Simulation summary

With DFT-PBEsol, we obtain for Ti₂SiMoC₄ (space group P3m1) (biaxially strained by -3% in the (0001) plane) a calculated band gap of 0.00 eV.
With DFT-r2SCAN, we obtain for WAu₂Ni₂ (space group C2/m) a calculated band gap of 0.00 eV.
Calculations on V8CrW3 (space group C2/m) with HSEsol yield a calculated band gap of 0.00 eV.
With HISS, we obtain for Cu₄PbSiS₄Se₂ (space group Cm) (biaxially strained by -3.6% in the (001) plane) (remark: doubtful) a calculated band gap of 0.27 eV.
With DFT-r2SCAN, we obtain for TlFeSe₂ (space group C2/m) (uniaxial strain ∥ [010]: -3%, transverse dimensions constant) (remark: not the ground state; doubtful) a calculated band gap of 0.00 eV. Measurements on unstrained TlFeSe2 (C2/m) find a band gap of 0.68 eV (electrical conductivity vs temperature).
Calculations on CuInSnTeSe₃ (space group P1) with DFT-HSE06 yield a calculated band gap of 1.24 eV.
With DFT-PBEsol, we obtain for T-yttrium niobate (biaxially strained by +2% in the (001) plane) a calculated band gap of 3.78 eV. As measured, unstrained YNbO4 (C2/c) has an optical gap of 4.1 eV (absorbance spectrum).
Calculations on In3SiSn4 (space group Cmmm) with r²SCAN-L yield a calculated band gap of 0.00 eV.
With DFT (LDA), we obtain for ScNi₅ (space group P6/mmm) (shear strain of +4.5% between the [11̄00] and [112̄0] directions) a calculated band gap of 0.00 eV.
Calculations on BaFeRhO₆ (space group P312) (1.5 GPa) with DFT-HSE06 (remark: doubtful) yield a calculated band gap of 1.63 eV.
Calculations on titanium ditelluride (space group Cmce) with r²SCAN+rVV10 yield a calculated band gap of 0.00 eV. Measurements on TiTe2 (P-3m1) find a band gap of 0 eV (metallic, no gap).
With HSE12, we obtain for InGa₃Al₂As₂Sb₄ (space group P1) (+2% axial strain in the [010] direction) a calculated band gap of 1.11 eV.